Simulation summary

We ran PET-OMat-S (machine-learned potential) on the uranium copper phosphide UCuP2 (space group #139) (+1.5% (001) biaxial strain) and found that its cell volume per atom is 16.7 A^3/atom.
We ran HSE06 on α-trisilicon tetranitride (under +1.8% shear between [0001] and [11-20]) and found that its theoretical bandgap is 6.13 eV. Experimentally, unstrained Si3N4 (P31c) has an optical gap of 5.6 eV (powder, diffuse reflectance edge).
When an atomically thin sheet of Hg6TeS3Se2 (strained +0.8% along both in-plane axes) is calculated with r2SCAN, the effective mass of electrons is 0.24 m_0.
We ran r2SCAN on orthorhombic calcium zirconium trioxide (space group #62) and found that its Debye temperature from elastic wave velocities is 636.3 K.
When BaCa3Pd6Cu2 intermetallic (space group #160) is calculated with HSE06, the cell volume per atom is 19.4 A^3/atom.
When n-decane (C10H22) (1.5 GPa) is calculated with non-SCC DFTB+LJ (tight binding), the theoretical bandgap is 14.99 eV.
When HgK2SiSSe3 (space group #8) is calculated with r2SCAN, the photon energy at which the absorption coefficient reaches 10 μm⁻¹ is 2.264 eV, the optical reflectance for 589 nm light is 24.68 %, the real refractive index (589 nm) is 2.962, the imaginary refractive index (589 nm) is 0.181, the real refractive index (193 nm) is 2.233 and the imaginary refractive index (193 nm) is 1.245.
We ran HSE06 on GeSb6S10 (space group #166) (1 GPa) and found that its theoretical smallest direct gap is 0.665 eV.
We ran MACE-MPA-0 (machine-learned potential) on TaCu2LiSeS3 (space group #5) and found that its cell volume per atom is 24.4 A^3/atom.
When Pb5CdSe3Te3 (space group P3m1) (-4.5% biaxial strain in the (11-20) plane, other dimensions held) is calculated with r2SCAN, the effective mass of electrons is 0.19 m_0.
When Na2AsGeH (space group P21/m) is calculated with rev-vdW-DF2, the heat of formation is -0.26 eV per atom.
We ran GFN1-xTB (tight binding) on Sn (space group Fm-3m) and found that its Debye temperature from elastic wave velocities is 346.9 K. As measured, Sn (I41/amd) has a Debye temperature of 200 K (calorimetric, limit T to 0 K).
We ran HSE06+D3 on the hafnium tin selenide HfSn2Se6 (space group #148) (-2% (0001) biaxial strain) and found that its out-of-plane strain normal to (0001) is 1.137 %.
We ran r2SCAN on the yttrium scandium indium nitride YScIn2N4 (space group #160) (+3% (0001) biaxial strain) and found that its out-of-plane strain normal to (0001) is -1.557 %.
When Ga2STe2 (space group #44) is calculated with r2SCAN, the B_0 is 27 GPa.
We ran r2SCAN on FeIr4 (space group C2/m) (-3% biaxial strain in the (001) plane, other dimensions held) and found that its theoretical bandgap is 0.00 eV.